Simulation summary

PBE run on GeSn2N4 (I-42d), at 8 GPa finished: volume change = -10.18 %
LDA run on GeS2 (Pa-3) finished: N(E) within ~0.4 eV of EF = 0.405 states/eV per atom, relative energy vs. the I-42d polymorph = 276.8 meV/atom
PBEsol run on Mg5HgSTe2Se3 (Cm) finished: average volume per atom = 28.1 A^3/atom
LDA run on AlGa2ScO6 (R3) finished: mh* (harmonic average over directions) = 1.970 mₑ, VRH shear modulus G = 102.0 GPa, modulus of elasticity (Hill average) = 266.3 GPa, C11 = 393.0 GPa, C12 = 184.2 GPa
GFN1-xTB (tight binding) run on 4H-SiC (P63mc), +1% uniaxial strain along [11-20] (remark: without LO-TO splitting) finished: highest Γ-point phonon frequency = 756 cm⁻¹; vs observed: unstrained SiC (3-layer polytype, F-43m): highest zone-centre phonon 795 cm⁻¹ (Raman)
r2SCAN run on Co2FeO4 (Imma) finished: net spin moment = 0.29 μB/atom; vs observed: Co2FeO4 (spinel, Fd-3m): saturation moment per atom 0.143 μB
LDA run on HgZnTe2 (P-4m2) finished: formation energy = -0.27 eV/atom
MACE-MPA-0 (machine-learned potential) run on BaPtCd (P-6m2) finished: formation energy = -0.57 eV/atom
MACE-MPA-0 (machine-learned potential) run on Ti2CaEuO6 (P4/mmm) finished: formation energy = -3.26 eV/atom
PBEsol run on TaYO4 (P-4m2) finished: lattice constant a = 3.548 Å, cell length c = 5.339 Å, crystallographic density Dx = 8.251 g/cm³, average distance from each atom to its closest neighbor = 2.091 Å, shortest O–neighbor distance in the first coordination shell = 2.014 Å, d_max from O to its first coordination shell = 2.552 Å; vs observed: TaYO4 (phase not stated): density 7.5 g/cm³ (Nb-activated phosphor)
PBEsol run on HfSiC2 (P3m1) finished: electron effective mass m* = 0.58 mₑ
AM05+U run on TiSi2O6 (C2), biaxially strained by -2.4% in the (001) plane finished: calculated Eg^dir = 4.490 eV
MACE-MPA-0 (machine-learned potential) run on Sn2Pb3O7 (Cmcm) finished: formation energy = -1.46 eV/atom
MACE-MPA-0 (machine-learned potential) run on VPbCO (P3m1), under +2.25% shear between [1-100] and [0001] finished: strain energy = 0.131 meV/atom, shearing stress (τ) = 0.094 GPa
PET-OMAD-S (machine-learned potential) run on Cs2ClBr (P4/mmm), (001) biaxial strain, ε∥ = +3.6%, ε⊥ = 0 finished: lowest zone-centre optic mode frequency (negative when imaginary) = 25.24 cm⁻¹
PW91 run on Ga4Cu4NiIr (P4mm) finished: formation energy = -0.08 eV/atom
GW (G0W0@PBE) run on GaScN2 (R-3m), in the ScInN2 lattice finished: calculated energy band gap = 2.21 eV
rev-vdW-DF2 run on Ga2SeS (P-6m2), -3.6% biaxial strain in the (0001) plane, other dimensions held finished: mh* (harmonic average over directions) = 0.352 mₑ, strain energy = 26.77 meV/atom, ⟨σ∥⟩ (tension positive) = -5.309 GPa
PBEsol run on InP, under uniaxial strain of -0.5% in the [110] direction finished: lowest zone-centre optic mode frequency (negative when imaginary) = 295.6 cm⁻¹
PET-OMAD-S (machine-learned potential) run on Sc2Y2BN5 (I4/mmm) finished: average volume per atom = 12.0 A^3/atom
r2SCAN run on VCoInF6 (P42nm) finished: largest atomic spin magnetic moment = 2.720 μ_B
PBEsol run on ScB3N4 (P-43m) finished: crystallographic density Dx = 3.584 g/cm³, average distance from each atom to its closest neighbor = 1.688 Å, lattice constant a = 3.954 Å, ⟨d⟩ from the Sc site to its 4 NNs = 1.920 Å
PBEsol run on ZrO2 (P42/nmc), -1.5% uniaxial strain along [110] finished: lowest zone-centre optic mode frequency (negative when imaginary) = 124.7 cm⁻¹, average high-frequency dielectric constant = 5.589, isotropically averaged refractive index n(λ → ∞) = 2.364; vs observed: ZrO2 (tetragonal, P42/nmc): refractive index 2.05 (film, visible region, approximate); unstrained ZrO2 (tetragonal, P42/nmc): electronic permittivity 4.9 (orientation average)
Stillinger-Weber (force field) run on hexagonal ZnS finished: VRH shear modulus G = 22.24 GPa, modulus of elasticity (Hill average) = 61.03 GPa, C11 = 111.2 GPa, C12 = 64.92 GPa, C13 = 63.11 GPa, C33 = 111.3 GPa; vs observed: shear modulus 33.3 GPa (single crystal), Young's modulus 87.3 GPa (single crystal), C11 122 GPa (single crystal, ultrasonic), C12 66.3 GPa, C13 50.9 GPa, C33 138 GPa (single crystal, ultrasonic)
PBE+D3(BJ) run on GaIn3Se3S (P3m1), biaxially strained by -3% in the (0001) plane finished: electron effective mass m* = 0.12 mₑ
PET-OMAD-S (machine-learned potential) run on SnPb3Te4 (P4/mmm), biaxially strained by -1.2% in the (001) plane finished: strain energy = 3.843 meV/atom, ⟨σ∥⟩ (tension positive) = -1.612 GPa
TPSS run on ZrHf3N4 (Imm2), under uniaxial strain of -2% in the [010] direction finished: N(E) within ~0.2 eV of EF = 0.225 states/eV per atom
PET-MAD-S 1.6 (machine-learned potential) run on TaGaK4Cl12 (R-3m) finished: formation energy = -1.86 eV/atom
MACE-MPA-0 (machine-learned potential) run on Ti3Hf2N5 (R-3m), under uniaxial strain of -0.5% in the [0001] direction finished: strain energy = 0.278 meV/atom, uniaxial normal stress (compression negative) = -1.697 GPa
HSE06@PBE run on GaInCdO4 (Imma), biaxially strained by -1.5% in the (100) plane finished: calculated energy band gap = 2.48 eV
GLLB-SC run on AlGaSc2O6 (P-6m2), under 12 GPa pressure finished: calculated Eg^dir = 6.603 eV
PBE run on GaInO3 (I4/mcm), under 6 GPa pressure finished: volume change = -3.926 %